Simulation summary

According to DFT (LDA), monoclinic MnCdSb2S2 [Pm] has a ρ of 6.489 g/cm^3, a mean NN distance of 2.425 Å, a lattice constant a of 5.352 Å, a lattice parameter b of 3.609 Å, a cell length c of 6.294 Å and a lattice parameter β (conventional cell) of 91.26 degrees.
According to DFT-PBEsol, orthorhombic chromium antimonide [Pnma] (at 10 GPa) has an average volume per atom of 17.4 Å³/atom. Experiment gives CrSb (P63/mmc) at ambient pressure a volume of 19.88 Å³/atom (diffraction).
At the PBE+U level, hexagonal GdNdNi12P7 (gadolinium neodymium nickel phosphide) [P-6] shows a lattice constant a of 9.063 Å and a cell length c of 3.726 Å.
According to DFT-r2SCAN, orthorhombic B2Al2P3As [Amm2] (remark: doubtful: it includes the strain energy of another functional's geometry) has a formation energy from the elements of -0.28 eV per atom.
At the optB88-vdW level, trigonal ordered Cd0.5Mg0.5Se [P3m1] (remark: doubtful: it includes the strain energy of another functional's geometry) shows a formation energy from the elements of -0.96 eV per atom.
According to SCAN, a sheet of W2MoTe2SSe3 (+1.5% biaxial strain in its plane) (remark: doubtful) has an E_vac − E_CBM of 3.90 eV.
At the DFT-PBEsol level, orthorhombic ordered Zr0.25Ti0.75O2 [Immm] (+1% biaxial strain in the (001) plane) shows a calculated band gap of 1.92 eV.
According to DFT (LDA), cubic zirconium tetraiodide [P-43m] has an average volume per atom of 41.8 Å³/atom.
According to MACE-MPA-0 (machine-learned potential), trigonal Co2Ni2Cu4Al7 intermetallic [P3m1] has a bulk modulus of 121 GPa.
At the SevenNet-l3i5 (machine-learned potential) level, tetragonal LaYCu2Sb4 (lanthanum yttrium copper antimonide) [P4mm] (-1.2% biaxial strain in the (110) plane) shows a strain energy of 2.070 meV atom⁻¹ and a direction-averaged in-plane stress σ_ip (positive for tension) of -1.170 GPa.
According to r2SCAN+rVV10, orthorhombic Ta2NbCN2 [Amm2] has a calculated band gap of 0.00 eV.
At the DFT-PBEsol level, trigonal ordered Cd0.25Zn0.75S0.75Se0.25 [P3m1] shows an elastic stiffness constant C13 of 44.17 GPa, an elastic stiffness constant C33 of 132.2 GPa, an elastic stiffness constant C44 of 22.31 GPa, a Hill-averaged Poisson ratio of 0.329, a longitudinal acoustic velocity (polycrystalline average) of 4.722 km s⁻¹ and a transverse sound velocity v_t of the polycrystalline aggregate of 2.383 km s⁻¹.
According to DFT (LDA), trigonal MnPt2Pd9 intermetallic [P-3m1] (on the lattice of MnPt2Ni9) has a net spin moment of 0.33 Bohr magnetons per atom.
According to DFT-PBE, a sheet of WVS2Te2 has a DOS within ~0.2 eV of E_F of 0.563 states/eV per atom, a DOS spin polarization near E_F of -27.90 % and a largest local spin magnetic moment μ_spin of 0.310 Bohr magnetons.
At the DFT-r2SCAN level, orthorhombic Be3ZnO4 (beryllium zinc oxide) [Amm2] (+0.75% uniaxial strain along [010]) shows a hole conductivity effective mass (directional harmonic mean) of 1.374 m_0.
According to DFT-PBEsol, rhombohedral InAlO3 (indium aluminum oxide) [R3m] (on the lattice of GaAlO3) has an elastic stiffness constant C33 of 514.3 GPa, an elastic stiffness constant C44 of 127.1 GPa, a Hill-averaged Poisson ratio of 0.372, a longitudinal acoustic velocity (polycrystalline average) of 8.351 km s⁻¹, a transverse sound velocity v_t of the polycrystalline aggregate of 3.769 km s⁻¹ and a θ_D from the mean sound velocity of 595.7 K.
According to DFT-PBE, ZnTiRh2 [Fm-3m] has a formation energy from the elements of -0.77 eV per atom.
At the DFT-PBEsol level, molybdenum (+2.4% biaxial strain in the (001) plane) shows a DOS within ~0.2 eV of E_F of 0.646 states/eV per atom, a Fermi velocity averaged over the Fermi surface of 7.610 10⁵ m/s, a strain energy of 29.13 meV atom⁻¹ and a direction-averaged in-plane stress σ_ip (positive for tension) of 12.07 GPa.
At the DFT-r2SCAN level, CsPbBr2Cl [P4/mmm] (-1.6% biaxial strain in the (100) plane) shows an average volume per atom of 39.0 Å³/atom.
According to rev-vdW-DF2, trigonal Ga2B4N5P [P3m1] (on the lattice of Al2B4N5P) has a DOS within ~0.4 eV of E_F of 0.178 states/eV per atom.
At the GLLB-SC level, orthorhombic tantala [Cmmm] (+0.8% uniaxial strain along [100]) (remark: doubtful) shows an effective mass of electrons of 0.54 m_0.
According to DFT-PBE, Nb3Sb [Pm-3n] has a wavenumber of the lowest-lying optical phonon at the Brillouin zone centre (negative if imaginary) of 100.0 cm-1.
At the DFT-PBE level, hexagonal HfWAl intermetallic [P-6m2] (on the lattice of TiWAl) shows a DOS(E_F) of 0.387 states/eV per atom and a Fermi velocity averaged over the Fermi surface of 6.594 10⁵ m/s.
At the MACE-MPA-0 (machine-learned potential) level, orthorhombic NbTiSe4 (niobium titanium selenide) [Pmn2_1] shows a bulk modulus of 51 GPa.